Computed values

r2SCAN+rVV10 gives monoclinic C10H6O6 (space group No. 15) (pressurized to 1.5 GPa) a computed band gap of 2.40 eV. DFT (PBEsol) gives monoclinic niobium vanadium boride (NbVB6) (space group No. 8) a lowest optical phonon at the zone centre (negative if imaginary) of 287.5 cm⁻¹. DFT (PBEsol) gives NiAs-type PtSb (space group P63/mmc) a bulk modulus of 142 GPa. DFT (PBEsol) gives tetragonal InAl4As4Sb (space group No. 119) (biaxially strained by +2.4% in the (001) plane) a computed band gap of 0.80 eV. MACE-MPA-0 (machine-learned potential) gives cubic intermetallic CsHg (space group No. 221) an elastic Debye temperature of 59.65 K. PET-MAD-S 1.6+D3(BJ) (machine-learned potential) gives trigonal elemental selenium (+2.25% shear, axes [0001] and [1-100]) an energy relative to the unstrained cell of 0.677 meV/atom and a shear stress of 0.355 GPa. rVV10 predicts that rhombohedral dibismuth tritelluride (+2.4% uniaxial strain parallel to [0001]) has an electron effective mass of 0.09 electron masses. As measured, unstrained Bi2Te3 (tetradymite, R-3m) has an electron mass of 0.58 m_e (density-of-states). HSE06 hybrid DFT predicts that tetragonal magnesium cadmium tungsten nitride (MgCd2WN4) (space group No. 121) has a computed band gap of 2.38 eV. r2SCAN meta-GGA predicts that trigonal In3Al3N2As4 (space group No. 156) has a density of 4.970 g/cm³, a mean distance to the nearest neighbour of 2.297 Å, a lattice constant a of 3.865 Å, a lattice constant c of 19.45 Å and a mean distance from the N site to its 4 nearest neighbours of 2.211 Å. DFT (PBEsol) gives tetragonal strontium copper gold arsenide (Sr4CuAuAs2) (space group No. 123) (remark: doubtful: the gap is so narrow that the bands may be crossed or inverted) a computed smallest direct gap of 0.468 eV. r2SCAN meta-GGA predicts that tetragonal cesium rubidium cobalt oxide (CsRb2CoO4) (space group No. 119) (remark: doubtful) has an electron effective mass of 2.81 electron masses. r2SCAN+rVV10 predicts that trigonal zirconium hafnium tin selenide (ZrHfSnSe6) (space group No. 156) has an elastic constant C33 of 33.81 GPa, an elastic constant C44 of 9.25 GPa and a Poisson's ratio (Hill average) of 0.233. PET-MAD-S 1.6 (machine-learned potential) gives tetragonal WGeO4 (space group No. 123) (pressurized to 6 GPa) a volume of 9.5 Å³ per atom. PET-OMAD-S (machine-learned potential) gives tetragonal Ga3N2As (space group No. 119) an elastic constant C44 of 77.70 GPa, a Poisson's ratio (Hill average) of 0.316, a Vickers hardness (empirical estimate) of 7.812 GPa, a longitudinal speed of sound in a polycrystal of 5.686 km/s, a transverse speed of sound in a polycrystal of 2.951 km/s and an elastic Debye temperature of 402.9 K. HISS gives monoclinic C30H10F6N2O4S2 (space group No. 14) a computed band gap of 1.66 eV. r2SCAN meta-GGA gives trigonal ordered Rb0.5Na2.5As (space group No. 156) a volume of 28.5 Å³ per atom. DFT (PBEsol) gives monoclinic cupric selenide (space group No. 12) a formation energy of -0.08 eV per atom. In experiments on CuSe (P63/mmc), the formation enthalpy is -39.6 kJ/mol (at 298 K, by calorimetry). HSE06+D3 predicts that orthorhombic titanium(II) chloride (space group No. 42) (biaxially strained by +0.5% in the (010) plane) has a computed smallest direct gap of 1.580 eV, an energy relative to the unstrained cell of 0.286 meV/atom and a mean in-plane stress, positive in tension of 0.892 GPa. AM05 predicts that rhombohedral CaZnAsH (space group No. 166) (remark: doubtful: it includes the strain energy of another functional's geometry) has a formation energy of -0.66 eV per atom. MS2 predicts that rhombohedral InAl4P4As (space group No. 160) (using the GaAl4P4As cell parameters) has a computed band gap of 1.37 eV. DFT (PBEsol) predicts that MnP-type PdSi (space group Pnma) (at 4.5 GPa) has a computed band gap of 0.00 eV. In experiments on PdSi (B31, Pnma) at ambient pressure, the band gap is 0 eV (a metal, no gap). r2SCAN meta-GGA predicts that rhombohedral MgGe3S2Se2 (space group No. 166) has a density of 4.670 g/cm³, a mean distance to the nearest neighbour of 2.728 Å, a lattice constant a of 3.880 Å, a lattice constant c of 37.98 Å and a mean distance from the Ge site to its 6 nearest neighbours of 2.772 Å. BEEF-vdW gives orthorhombic intermetallic Y2ScZn6Al6 (space group No. 69) (ε = +2.4% along [001], all other strain components zero) a density of states within about 0.4 eV of the Fermi level of 0.299 states/eV per atom. r2SCAN meta-GGA gives FePbTeO6 (space group P312) (remark: doubtful) a largest spin moment on one atom of 1.791 μB, a density of states within about 0.2 eV of the Fermi level of 0.287 states/eV per atom and a spin polarisation near the Fermi level of 93.95 %.